Formula; Space group; Case; Theory; Remark; Electron affinity [eV]; measured
CdSnZn₂Te₄ (100) surface; I4̄; 13.0 Å film; r2SCAN meta-GGA; doubtful: the cells may differ in a second way, such as a distortion that only some of them made, so their differences needn't come from the stated change; 4.18; -
beta-indium monoselenide; P6₃/mmc; 2D form, 1 layer; r²SCAN+D3(BJ); -; 4.21; InSe (layered, R3m): electron affinity = 4.45 eV (few layers)
GaAl₄N₅ (100) surface; I4̄; 13.9 Å film; GGA-PBEsol; -; 4.95; -
LaScO₃ (lanthanum scandate); P6̄m2; (112̄0) facet, 14.8 Å film; HISS; -; 3.86; -
PdTl₂F₆ (101̄1) surface; P3̄m1; 10.4 Å film; r²SCAN+SOC; -; 5.82; -
Sn₃S₄Se₂; C2/m; 2D form, 2 layers; PBEsol+D3(BJ); -; 5.28; -
In₂PAs (100) surface; Pca2₁; 7.3 Å film; HSE06 hybrid DFT; -; 3.71; -
KTlAu₂Te₂ (112̄0) surface; P3̄m1; 7.0 Å film; MS0; -; 3.48; -
Ge₂SeTe (010) surface; Cm; 4.0 Å film; GGA-PBEsol; -; 4.08; -
TlNi₃O₆ (010) surface; C2/m; 12.7 Å film; HSE06 hybrid DFT; -; 5.09; -
W₂SeTe₃; Pmc2₁; 2D form, 3 layers; HSE12s; doubtful; 3.44; -
MgAs2; -; (001) film, about 8 Å thick, with Sb for the outermost As; DFT-LDA; -; 3.80; -
Te; P212121; (010) surface, 12.7 Å film; HISS+SOC; -; 4.20; Te (P3121): electron affinity = 4.6 eV
SiSn (101̄0) surface; P3̄m1; 11.0 Å film, hydrogen-capped; DFT-LDA; -; 3.83; -
MgCd₄Se₅ (100) surface; I4̄; 19.1 Å film; HISS; -; 4.75; -
In4AlN2As3; R3m; (11-20) surface, 7.8 Å film; r2SCAN meta-GGA; -; 4.52; -